DFT results

Compound & Symmetry & Method & Remark & Result & experimental value \\
\hline
orthorhombic Mg2SiSe4 & Pnma & HSE06 & - & calculated smallest valence-to-conduction band separation at the same k-point 3.07 eV; calculated E_g^SOC 3.06 eV & - \\
monoclinic BiMgS2Br & C2/m & HSE06 & - & calculated smallest valence-to-conduction band separation at the same k-point 3.13 eV & - \\
trigonal HfSeS & P3m1 & HSE06+D3 & - & calculated smallest valence-to-conduction band separation at the same k-point 2.41 eV; calculated E_g^SOC 1.13 eV; mass per unit volume 7.13 g/cc; decomposition energy (negative if stable) 2 meV atom⁻¹ & - \\
rhombohedral CsHoS2 & R-3m & HSE06 & 4f levels left out & calculated smallest valence-to-conduction band separation at the same k-point 3.66 eV; calculated E_g^SOC 2.94 eV & - \\
orthorhombic Tb(SeO3)Br & Pnma & HSE06 & 4f levels left out & calculated smallest valence-to-conduction band separation at the same k-point 5.55 eV & - \\
AlSb & F-43m & HSE06 & - & calculated smallest valence-to-conduction band separation at the same k-point 2.24 eV & smallest direct gap 2.22 eV (single crystal, 300 K, p-type, electroreflectance) \\
rhombohedral Pb3SnTe4 & R-3m & HSE06 & - & calculated smallest valence-to-conduction band separation at the same k-point 0.89 eV; calculated E_g^SOC 0.12 eV & - \\
tetragonal LiNdTiO4 & P4/nmm & HSE06 & 4f levels left out & calculated smallest valence-to-conduction band separation at the same k-point 4.14 eV & - \\
PbSnS2 & Pmc21 & HSE06+D3 & - & calculated smallest valence-to-conduction band separation at the same k-point 1.46 eV; mass per unit volume 6.75 g/cc; decomposition energy (negative if stable) -3 meV atom⁻¹ & PbSnS2 (teallite, Pnma): density 6.36 g/cm³ (measured specific gravity) \\
orthorhombic Ba2SnTe3 & Pnma & HSE06 & - & calculated smallest valence-to-conduction band separation at the same k-point 2.13 eV; calculated E_g^SOC 1.89 eV & - \\
CdIn2GeN4 & I-42m & HSE06 & - & calculated smallest valence-to-conduction band separation at the same k-point 1.15 eV; calculated E_g^SOC 1.16 eV & - \\
orthorhombic LuYO3 & Pnma & HSE06 & - & calculated smallest valence-to-conduction band separation at the same k-point 6.17 eV & - \\
rhombohedral calcium stannate (CaSnO3) & R-3 & HSE06 & - & calculated smallest valence-to-conduction band separation at the same k-point 5.13 eV & - \\
orthorhombic CaB2C6 & Cmcm & HSE06 & - & calculated smallest valence-to-conduction band separation at the same k-point 1.06 eV & - \\
monoclinic SrPbGeO5 & C2/c & HSE06 & - & calculated smallest valence-to-conduction band separation at the same k-point 3.10 eV & - \\
trigonal Pb2Bi2Te5 & P-3m1 & HSE06 & - & calculated smallest valence-to-conduction band separation at the same k-point 1.00 eV; calculated E_g^SOC 0.05 eV & - \\
Ca3Al2N4 & P212121 & r2SCAN & - & calculated smallest valence-to-conduction band separation at the same k-point 2.79 eV & - \\
chalcopyrite AgGaSe2 & I-42d & HSE06 & - & calculated smallest valence-to-conduction band separation at the same k-point 1.44 eV; calculated E_g^SOC 1.38 eV & band gap 1.8 eV (powder, optical band gap), band gap 1.8 eV (chalcopyrite, 298 K) \\
orthorhombic LiLa4CoO8 & Cmmm & HSE06 & - & calculated smallest valence-to-conduction band separation at the same k-point 3.75 eV & - \\
Zn2BeO3 & Imm2 & HSE06 & - & calculated smallest valence-to-conduction band separation at the same k-point 3.59 eV & - \\
monoclinic C2HCl5 & P21/c & HSE06 & - & calculated smallest valence-to-conduction band separation at the same k-point 6.18 eV & - \\
MgTeO4 & P2/c & HSE06 & - & calculated smallest valence-to-conduction band separation at the same k-point 3.73 eV & - \\
Sr3Y2Ge3O12 & Ia-3d & HSE06 & - & calculated smallest valence-to-conduction band separation at the same k-point 5.05 eV; calculated E_g^SOC 5.05 eV & - \\
monoclinic Cu2ZnSiTe2Se2 & C2 & HSE06 & - & calculated smallest valence-to-conduction band separation at the same k-point 1.40 eV & - \\